[a Pourbaix diagram (r2SCAN, with tabulated energies of ions and oxides)] HgCdO₂ in C2/m, No. 12: worst-case fractional loss of atoms except O and H by dissolution or volatilisation at pH 1 for potentials from −0.7 to 0.7 V = 100 %, PBR based on oxygen-containing solid products at the largest decomposition driving force (pH 1, −0.7 to 0.7 V) = 0.0, worst-case Pourbaix instability (pH = 1, E = −0.7 to 0.7 V) = 1.16 eV per atom
[a Pourbaix diagram (r2SCAN+rVV10, with tabulated energies of ions and oxides)] Bi₂TeSe₂ in Pnma, No. 62: worst-case fractional loss of atoms except O and H by dissolution or volatilisation at pH 1 for potentials from −0.7 to 0.7 V = 100 %, PBR based on oxygen-containing solid products at the largest decomposition driving force (pH 1, −0.7 to 0.7 V) = 0.0, worst-case Pourbaix instability (pH = 1, E = −0.7 to 0.7 V) = 0.63 eV per atom
[a Pourbaix diagram (r2SCAN, with tabulated energies of ions and oxides)] TlScO2 in R-3m: worst-case fractional loss of atoms except O and H by dissolution or volatilisation at pH 1 for potentials from −0.7 to 0.7 V = 100 %, PBR based on oxygen-containing solid products at the largest decomposition driving force (pH 1, −0.7 to 0.7 V) = 0.0, worst-case Pourbaix instability (pH = 1, E = −0.7 to 0.7 V) = 0.53 eV per atom
[a Pourbaix diagram (r2SCAN+rVV10, with tabulated energies of ions and oxides)] Ag2WSe4 in I-42m: worst-case fractional loss of atoms except O and H by dissolution or volatilisation at pH 1 for potentials from −0.7 to 0.7 V = 86 %, PBR based on oxygen-containing solid products at the largest decomposition driving force (pH 1, −0.7 to 0.7 V) = 0.0, worst-case Pourbaix instability (pH = 1, E = −0.7 to 0.7 V) = 0.68 eV per atom
[a Pourbaix diagram (r2SCAN, with tabulated energies of ions and oxides)] LaGaOSe₂ in Pca2₁, No. 29: worst-case fractional loss of atoms except O and H by dissolution or volatilisation at pH 1 for potentials from −0.7 to 0.7 V = 100 %, PBR based on oxygen-containing solid products at the largest decomposition driving force (pH 1, −0.7 to 0.7 V) = 0.0, worst-case Pourbaix instability (pH = 1, E = −0.7 to 0.7 V) = 0.94 eV per atom
[a Pourbaix diagram (r2SCAN+rVV10, with tabulated energies of ions and oxides)] cinnabar-type mercury telluride: worst-case fractional loss of atoms except O and H by dissolution or volatilisation at pH 1 for potentials from −0.7 to 0.7 V = 100 %, PBR based on oxygen-containing solid products at the largest decomposition driving force (pH 1, −0.7 to 0.7 V) = 0.0, worst-case Pourbaix instability (pH = 1, E = −0.7 to 0.7 V) = 0.30 eV per atom
[a Pourbaix diagram (r2SCAN, with tabulated energies of ions and oxides)] 3R-copper aluminum oxide: worst-case fractional loss of atoms except O and H by dissolution or volatilisation at pH 1 for potentials from −0.7 to 0.7 V = 100 %, PBR based on oxygen-containing solid products at the largest decomposition driving force (pH 1, −0.7 to 0.7 V) = 0.0, worst-case Pourbaix instability (pH = 1, E = −0.7 to 0.7 V) = 0.43 eV per atom
[a Pourbaix diagram (r2SCAN+rVV10, with tabulated energies of ions and oxides)] Hg₃Te₂Se in C2, No. 5: worst-case fractional loss of atoms except O and H by dissolution or volatilisation at pH 1 for potentials from −0.7 to 0.7 V = 67 %, PBR based on oxygen-containing solid products at the largest decomposition driving force (pH 1, −0.7 to 0.7 V) = 0.0, worst-case Pourbaix instability (pH = 1, E = −0.7 to 0.7 V) = 0.37 eV per atom